Simulation summary

antifluorite Rb2Se in Fm-3m | DFT-PBE | average volume per atom: 45.1 A^3/atom [measured: volume 42.97 Å³/atom (diffraction)]
Ag2 Cu1 Li1 Se2 in P-6m2 | DFT (LDA) (remark: doubtful: it includes the strain energy of another functional's geometry) | enthalpy of formation: -0.27 eV/atom
Mo1 O6 Re1 Sr2 in Fm-3m | DFT-PBEsol | mass density: 7.502 g/cm^3 | average distance from each atom to its closest neighbor: 2.132 Å | a: 7.884 Å | average distance from the Mo site to its 6 nearest neighbors: 1.974 Å
Ge1 Si2 in Imm2, under biaxial strain of -0.8% in the (001) plane | GFN1-xTB (tight binding) | average volume per atom: 22.6 A^3/atom
Li7 Mg1 in P-6m2, under biaxial strain of +2.4% in the (0001) plane | MEAM (force field) | average volume per atom: 21.5 A^3/atom
Mo1 O9 Te2 in P4/mmm | PET-OMat-S (machine-learned potential) | minimum optical phonon frequency ω_min at the Γ point (imaginary modes negative): -332.3 cm⁻¹
Br1 Cu2 Sb1 in P3m1 | PBE+D3(BJ) | mean density of states in a window of roughly ±0.4 eV centred on E_F: 0.420 states/eV per atom
Co1 Ni1 Sn2 in P-3m1 | MACE-MPA-0 (machine-learned potential) | bulk modulus K: 113 GPa